Computed values

Task: estimate the PBE result for BaSrHfTiO6 (space group P42/mmc).
Answer: energy of formation -3.23 eV/atom

Q: What does PBEsol give for CdTe (space group P6222) (remark: doubtful)?
A: The lattice constant c is 10.27 Å.

Task: estimate the PET-MAD-S 1.6+D3(BJ) (machine-learned potential) result for Si2CGe (space group I-42d) ((001) plane strained biaxially by +1%).
Answer: energy relative to the unstrained cell 2.067 meV/atom and mean in-plane stress, positive in tension 2.230 GPa

Task: estimate the PBE result for TaSbO5 (space group Pm) (remark: doubtful: it includes the strain energy of another functional's geometry).
Answer: energy of formation -2.02 eV/atom

Q: What does rigid-ion Morse (force field) give for cubic SrTiO3 ((111) plane strained biaxially by +1%)?
A: The volume is 12.3 Å³/atom.
When unstrained SrTiO3 (Pm-3m) is measured, the volume is 11.91 Å³/atom (diffraction).

Task: estimate the PBEsol result for HfZrN2 (space group C2/m).
Answer: volume 11.6 Å³/atom

Task: estimate the Stillinger-Weber (force field) result for CdZn5Se6 (space group P3m1) (constrained to the CdZn5S6 lattice).
Answer: elastic constant C44 53.94 GPa

Task: estimate the r²SCAN result for zuktamrurite (FeP2).
Answer: hole mass (harmonic mean over directions) 1.679 m_e